According to DFT (PBEsol), Hf4Ru3Co (#47) (-1% biaxial strain in the (001) plane) has a mean density of states in a window of roughly ±0.2 eV centred on EF of 0.528 states/eV per atom, a spin polarization near the Fermi level of 23.14 %, a maximum site-projected spin moment of 0.601 μ_B, a total energy per atom referenced to zero strain of 3.550 meV atom⁻¹ and a direction-averaged in-plane stress σip (positive for tension) of -3.542 GPa.
According to DFT-LDA, Cd2Ru3O8 (#12) has a net spin moment of 0.02 Bohr magnetons per atom.
According to GFN1-xTB (tight binding), SnGe7C2 (I-4m2) (+1.5% uniaxial strain along [100]) has an atomic volume of 20.0 Å³ per atom.
According to r2SCAN meta-GGA, Cs4TlSb3 (#25) (on the lattice of Cs4TlBi3) has a mean density of states in a window of roughly ±0.2 eV centred on EF of 0.311 states/eV per atom.
At the HSE06 hybrid DFT level, WAlGe (#107) shows a second-order elastic constant C13 of 105.0 GPa, a second-order elastic constant C33 of 351.4 GPa, a second-order elastic constant C44 of 183.3 GPa and a Voigt-Reuss-Hill Poisson ratio ν_VRH of 0.232.
According to rev-vdW-DF2, VNb2S3Se3 (P3m1) (on the lattice of TaNb2S3Se3) has a mean density of states in a window of roughly ±0.2 eV centred on EF of 0.631 states/eV per atom, a spin polarization near the Fermi level of 9.07 % and a maximum site-projected spin moment of 0.942 μ_B.
According to r2SCAN meta-GGA, Co6Sn5Al (#65) has a mean density of states in a window of roughly ±0.4 eV centred on EF of 0.238 states/eV per atom, a spin polarization near the Fermi level of 13.07 % and a maximum site-projected spin moment of 1.023 μ_B.
According to SevenNet-0 (machine-learned potential), SrGeF6 (#148) has a second-order elastic constant C44 of 24.60 GPa, a Voigt-Reuss-Hill Poisson ratio ν_VRH of 0.003, an aggregate compressional wave velocity VP of 2.848 km/s, a transverse acoustic velocity vT in polycrystalline form of 2.011 km/s and a Debye characteristic temperature from elastic data of 250.8 K.
According to PET-MAD-S 1.6 (machine-learned potential), In4NPAs2 (P3m1) has a second-order elastic constant C44 of 24.39 GPa, a Voigt-Reuss-Hill Poisson ratio ν_VRH of 0.318, a Vickers hardness (empirical model) of 4.300 GPa, an aggregate compressional wave velocity VP of 4.365 km/s, a transverse acoustic velocity vT in polycrystalline form of 2.255 km/s and a Debye characteristic temperature from elastic data of 259.7 K.
According to HSE06 hybrid DFT, CuV2O6 (#2) (+2% uniaxial strain along [001]) has a maximum site-projected spin moment of 0.770 μ_B. As measured, CuV2O6 (P-1) has an ordered moment of 0.72 μB (for Cu, assuming one of two possible magnetic structures, extrapolated to 0 K, by neutron diffraction, on a powder).
At the HSE06 hybrid DFT level, FeMg6Ge2 (#189) (-3% biaxial strain in the (11-20) plane) shows a net spin moment of 0.31 Bohr magnetons per atom.
According to CHGNet 0.3.0 (machine-learned potential), ordered Sn0.5Si0.5O2 (#149) has an atomic volume of 19.9 Å³ per atom.